Calculated properties

Q: What does HSEsol give for ordered MgSe0.5Te0.5 [No. 166] (-0.8% biaxial strain in the (0001) plane)?
A: The theoretical electronic band gap is 1.05 eV.

Task: estimate the optB88-vdW result for HfCuAl [P-6m2].
Answer: formation enthalpy -0.35 eV per atom

Task: estimate the LMBJ result for BaSrAuSb [F-43m].
Answer: orientationally averaged effective hole mass (harmonic average) 0.273 m₀

Q: What does DD-RSH-CAM give for alpha-Li3BN2?
A: The theoretical electronic band gap is 5.75 eV.

Task: estimate the r2SCAN meta-GGA result for MgAg2SiTe4 [I-4].
Answer: orientationally averaged effective hole mass (harmonic average) 0.359 m₀

Q: What does LDA (VWN)+SOC give for Pt3Al [No. 221] (-2.25% uniaxial strain along [111], other dimensions held)?
A: The DOS within ~0.2 eV of E_F is 0.625 states/eV per atom and the Fermi-surface average of v_F is 3.615 10⁵ m/s.

Q: What does DFT-LDA give for TaNbSi2C4 [No. 156] (-4.5% biaxial strain in the (10-10) plane, other dimensions held) (remark: doubtful)?
A: The DOS within ~0.2 eV of E_F is 0.329 states/eV per atom.

Task: estimate the HSE06 hybrid DFT result for MoSi [No. 129].
Answer: lowest q = 0 optical phonon frequency ν_opt (minus sign if imaginary) 231.5 1/cm

Task: estimate the PET-OMAD-S (machine-learned potential) result for MgPd2Cu [P4/mmm] (remark: doubtful: it relaxed to a cell whose proportions differ from the given one's by over 8%).
Answer: C44 85.80 GPa, VRH Poisson's ratio 0.343, longitudinal sound velocity v_l (polycrystalline) 4.671 km/s, isotropic aggregate V_S 2.285 km/s and Debye temperature from elastic wave velocities 316.6 K

Q: What does DFT (PBEsol) give for TaW2NbP4 [No. 187]?
A: The DOS within ~0.2 eV of E_F is 0.432 states/eV per atom, the Hill shear modulus is 142.1 GPa, the VRH-averaged elastic modulus E is 353.9 GPa, the C11 is 342.7 GPa, the C12 is 128.2 GPa and the C13 is 178.8 GPa.

Task: estimate the HSE06+D3(BJ) result for Nb2CSe2 [No. 166] (remark: without LO-TO splitting).
Answer: highest phonon wavenumber at q = 0 (without LO–TO splitting) 610 1/cm

Task: estimate the BEEF-vdW result for Ti2PdPtGe2 [P-4m2].
Answer: volume 18.0 Å³/atom

Task: estimate the r2SCAN+D3(BJ) result for TiSn3Se8 [P2/m] (+3.6% uniaxial strain along [100]).
Answer: longest Se bond length in the first coordination shell 2.787 Å and average lateral strain -1.196 %

Q: What does GAM give for TiMoGe4 [C2/m]?
A: The volume is 15.0 Å³/atom.

Q: What does HSEsol give for MgCdZnS3 [No. 156]?
A: The theoretical smallest valence-to-conduction band gap at the same k-point is 2.708 eV.

Task: estimate the Tersoff (force field) result for BeO [Pm-3n] (at 5 GPa).
Answer: volume 9.4 Å³/atom
In the lab, BeO (P63mc) at ambient pressure shows a volume of 6.90 Å³/atom (diffraction).